When PtTe2 (P-3m1) is measured, the volume is 24.43 Å³/atom (diffraction). 1T-PtTe<sub>2</sub> was studied in vdW-DF3-opt2, where its cell volume per atom equals 25 Å3/atom.
Ba2Au2Sn in Immm (+1.5% biaxial strain in the (100) plane) was studied in DFT (r2SCAN), where its min. optical phonon freq. at Γ (imag. as negative) equals 51.21 cm⁻¹.
As measured, Te (crystalline tellurium, P3121) has a highest zone-centre phonon of 142 cm⁻¹ (Raman scattering). Within rVV10, Te in P4<sub>1</sub> (remark: without LO-TO splitting) is found to have a highest Γ-point phonon frequency of 146 cm⁻¹.
CdCN2 in I-42d (+1.5% biaxial strain in the (100) plane, other dimensions held) was studied in hybrid DFT (HSE06), where its average nearest-neighbor distance ⟨d<sub>NN</sub>⟩ equals 1.476 Å, its minimum distance from N to its nearest neighbors equals 1.224 Å and its distance from nitrogen to the furthest atom in its first coordination sphere equals 1.224 Å.
Within DFT (r2SCAN), Li<sub>2</sub>TlPBr<sub>6</sub> in R-3 is found to have a unit-cell parameter a of 6.692 Å, a c-axis length of 23.31 Å, a ρ of 4.015 g/cm^3 and an average nearest-neighbor distance ⟨d<sub>NN</sub>⟩ of 2.682 Å.
Ba<sub>2</sub>Ir<sub>2</sub>CuRhB<sub>4</sub> in C222 was studied in DFT (PBEsol), where its min. optical phonon freq. at Γ (imag. as negative) equals 77.24 cm⁻¹.
Within r2SCAN+D3(BJ), ZrSeS<sub>4</sub> in P2/m is found to have an orientationally averaged effective hole mass (harmonic average) of 0.223 m_0.
Within DFT (LDA), KBrF<sub>6</sub> in R-3 is found to have a theoretical direct gap E<sub>g</sub>,dir of 3.996 eV.
Sc2GaAlN4 in P4/mmm (+1.2% biaxial strain in the (001) plane) was studied in hybrid DFT (HSE06), where its theoretical energy gap equals 1.6 eV.
Within DFT (LDA), CuCNTe in R3m is found to have an orientationally averaged effective hole mass (harmonic average) of 0.290 m_0.
CaCd<sub>3</sub>O<sub>4</sub> in Pmmm was studied in HSEsol, where its theoretical energy gap equals 1.6 eV.
MgAg2Zn3 in P6/mmm was studied in rev-vdW-DF2, where its DOS within ~0.2 eV of E<sub>F</sub> equals 0.302 states/eV per atom.